First-principles data

[PET-MAD-S 1.6 (machine-learned potential)] rhombohedral CMoSiTa (#160): shear modulus (Hill average) = 90.18 GPa, Young's modulus (Hill average) = 236.6 GPa, elastic constant C11 = 292.8 GPa, elastic constant C12 = 137.0 GPa, elastic constant C13 = 168.2 GPa, elastic constant C33 = 382.2 GPa
[PET-MAD-S 1.6 (machine-learned potential)] tetragonal Al₃Cd₂Ga₃ (#115): shear modulus (Hill average) = 12.83 GPa, Young's modulus (Hill average) = 36.19 GPa, elastic constant C11 = 94.76 GPa, elastic constant C12 = 52.28 GPa, elastic constant C13 = 53.76 GPa, elastic constant C33 = 96.28 GPa
[GFN1-xTB (tight binding)] diamond cubic Si (Fd-3m): shear modulus (Hill average) = 47.10 GPa, Young's modulus (Hill average) = 119.0 GPa, elastic constant C11 = 129.4 GPa, elastic constant C12 = 61.29 GPa, elastic constant C44 = 58.52 GPa [measured: shear modulus 66.5 GPa, Young's modulus 160 GPa (roughly), C11 165 GPa (diamond, single crystal), C12 63.5 GPa (single crystal, Debye-Sears effect), C44 79.59 GPa (diamond cubic, single crystal)]
[PET-OMat-S (machine-learned potential)] monoclinic GePd₂Si (#11): shear modulus (Hill average) = 45.58 GPa, Young's modulus (Hill average) = 122.7 GPa, Poisson's ratio (Hill average) = 0.346, longitudinal speed of sound in a polycrystal = 4.858 km/s, transverse speed of sound in a polycrystal = 2.359 km/s, elastic Debye temperature = 313.9 K